compound, space group, system, expt., method, remark, result
ZnSiSb2, "Pna21, orthorhombic", -, -, TM, -, average electron effective mass 0.31 m_0
bismuth diselenide, "P-1, triclinic", at 1 GPa, -, rVV10, -, theoretical band gap Eg 0.3 eV
Zr2Ti2Ru3N7, R3m, -, -, DFT-PBEsol, -, formation enthalpy -0.9 eV atom⁻¹
Ba2BiVN4, "P4mm, tetragonal", -, -, DFT-PBEsol, -, formation enthalpy -0.5 eV atom⁻¹
HfFe2Pd9, "P4/mmm, tetragonal", +1% biaxial strain in the (110) plane, -, DFT-PBEsol, -, a 3.884 Å; length of lattice vector c 11.71 Å; mass density 11.73 g cm⁻³; average nearest-neighbour interatomic distance 2.717 Å; shortest Fe–neighbor distance in the first coordination shell 2.707 Å; maximum first-shell bond length around iron 2.771 Å
TiPd, P4/mmm, -, -, DFT (r2SCAN), doubtful: the cell's symmetry or starting geometry may have kept it from a lower structure, a 3.346 Å; length of lattice vector c 2.797 Å
WMoC, Pca21, -, -, DFT (r2SCAN), -, DOS within ~0.4 eV of EF 0.505 states/eV per atom
TaIr3Ga2, "P4/mmm, tetragonal", at 5 GPa, -, DFT (LDA), -, average volume per atom 14 Å^3/atom
Y2TiMoCSi2, "P1, triclinic", -, -, hybrid DFT (HSE06), -, theoretical band gap Eg 0.0 eV
Zr3NbAl2N2, "P3m1, trigonal", -, -, DFT (r2SCAN), -, "mass density 5.900 g cm⁻³; average nearest-neighbour interatomic distance 2.409 Å; a 3.189 Å; length of lattice vector c 14.33 Å; ⟨dNN⟩ (Zr site, 3-fold coordination) 2.253 Å"
Rb2K2Zn2SiGe, "Cm, monoclinic", Cm order with 50% unlike pairs, -, DFT-PBEsol, -, E − E(Amm2 ordering) 0.075 meV/atom
BaSrPt2Pb6, Amm2, on the lattice of BaSrPt2Sn6, -, DFT (r2SCAN), -, average nearest-neighbour interatomic distance 2.837 Å; Pb-site bond distance averaged over the first neighbor shell 2.681 Å
CaAgAs, "P63mc, hexagonal", -, CaAgAs (P-62m): volume 21.32 Å³/atom (diffraction), SevenNet-l3i5 (machine-learned potential), -, average volume per atom 23 Å^3/atom
CuVO3, "Im-3, cubic", +0.8% biaxial strain in the (111) plane, -, r2SCAN-L, -, DOS within ~0.4 eV of EF 0.559 states/eV per atom
Hf2Mn3Ru, "R-3m, rhombohedral", -, -, PET-OMat-S (machine-learned potential), -, polycrystalline shear modulus in the Voigt-Reuss-Hill approximation 42.09 GPa; isotropic Young's modulus in the Voigt–Reuss–Hill (VRH) scheme 115.8 GPa; stiffness matrix element C11 191.7 GPa; stiffness matrix element C12 115.5 GPa; stiffness matrix element C13 144.6 GPa; stiffness matrix element C33 237.7 GPa
C10H6Tl2F4N4, "C2/m, monoclinic", at 2 GPa, -, GLLB-SC, -, average electron effective mass 1.89 m_0
γ-iron, -, -, "ordered moment 0.7 μB (γ, for Fe, neutron diffraction)", WC, -, DOS within ~0.2 eV of EF 1.271 states/eV per atom; ⟨vF⟩ 2.870 10⁵ m/s; spin polarisation in the vicinity of the Fermi level -59.14 %; largest on-site spin moment 2.584 μB
HfTiCoIn, "P4mm, tetragonal", -1% uniaxial strain along [110], -, DFT (r2SCAN), -, total magnetic moment per atom 0.4 Bohr magnetons per atom
SrW2S6, "C2/m, monoclinic", -, -, DFT-PBEsol, -, median optical transition energy 2.483 eV
LaAuGa, "P63/mmc, hexagonal", -, -, DFT (LDA), doubtful: it includes the strain energy of another functional's geometry, formation enthalpy -0.8 eV atom⁻¹
KCaNb2O6, Cmmm, -, -, PBEsol+DMFT, -, maximum PM-phase persistent d-shell moment 0.105 μB; largest unscreened (instantaneous) d-shell local moment 1.420 μB; quasi-particle mass in units of the bare band mass 1.143
MgTiGe2O7, "C2, monoclinic", -, -, DFT (r2SCAN), -, formation enthalpy -2.5 eV atom⁻¹
YZnSn, P63/mmc, +0.5% biaxial strain in the (0001) plane, -, DFT-PBEsol, -, DOS within ~0.2 eV of EF 0.457 states/eV per atom; ΔE vs. the undeformed cell 0.586 meV/atom; ⟨σ∥⟩ (tension positive) 0.676 GPa
LuAgS2, "I41md, tetragonal", -, -, BEEF-vdW, -, harmonic average of the effective mass of holes over crystal directions 0.577 m_0